{"formula": "MgCdZnO3", "sg": "Imm2", "case": "+1.5% uniaxial strain along [100]", "xc": "PBE", "remark": "doubtful", "average electronic part of the relative permittivity": 5.040, "static refractive index n(0) averaged over directions": 2.245}
{"formula": "tetragonal rutile tin(IV) oxide", "experimental value": "C44 103 GPa (single crystal, ultrasonic pulse superposition), Poisson's ratio 0.29 (298 K), longitudinal speed of sound 6.95 km/s (cassiterite, mean value for mineral), transverse speed of sound 3.75 km/s (polycrystal, ultrasonic), Debye temperature 555 K (single crystal, from elastic constants, from ultrasonic elastic constants)", "xc": "MACE-MPA-0 (machine-learned potential)", "elastic modulus C44 [GPa]": 86.03, "VRH Poisson's ratio": 0.290, "speed of sound (longitudinal, polycrystalline) [km s⁻¹]": 6.559, "transverse wave speed cT in a polycrystalline solid [km s⁻¹]": 3.564, "θD from elastic constants [K]": 509.6}
{"formula": "LiIn", "sg": "Pm-3m", "xc": "PBEsol", "remark": "doubtful: it includes the strain energy of another functional's geometry", "ΔE relative to Fd-3m [meV/atom]": -4.45}
{"formula": "zinc-blende GaN", "sg": "F-43m", "experimental value": "density 6.095 g/cm³ (zincblende), a = 4.5 Å (zincblende, 298 K)", "xc": "rVV10", "ρ [g/cc]": 5.786, "mean nearest-neighbour distance [angstrom]": 1.983, "lattice constant a [angstrom]": 4.581, "mean Ga-site bond distance (CN = 3) [angstrom]": 1.983}
{"formula": "Pb3SnTi2O9 (lead tin titanium oxide)", "sg": "Cmmm, #65", "xc": "MACE-MPA-0+D3(BJ) (machine-learned potential)", "remark": "without LO-TO splitting", "top zone-centre optical mode [cm^-1]": 791}
{"formula": "intermetallic NiFe", "sg": "R-3m, #166", "experimental value": "NiFe (alloy, Fm-3m): saturation moment per atom 1.64 μB (magnetic induction)", "xc": "WC", "magnetic moment per atom [μ_B/atom]": 1.6}
{"formula": "AlSc2Ga3N6 (aluminum scandium gallium nitride)", "sg": "P3m1, #156", "case": "uniaxial [0001] strain of +2%", "xc": "PBEsol", "lattice constant a [angstrom]": 3.036, "c lattice constant [angstrom]": 14.99, "ρ [g/cc]": 5.689, "mean nearest-neighbour distance [angstrom]": 2.133, "shortest center-to-vertex distance in the Ga coordination polyhedron [angstrom]": 2.126, "d_max from Ga to its first coordination shell [angstrom]": 2.163}
{"formula": "β-disilver telluride", "case": "biaxial ε∥ = +4.5%, (001) plane", "xc": "PBE", "d_max from Ag to its first coordination shell [angstrom]": 3.595, "lattice strain Δd/d0 of the (001) planes [%]": -3.998}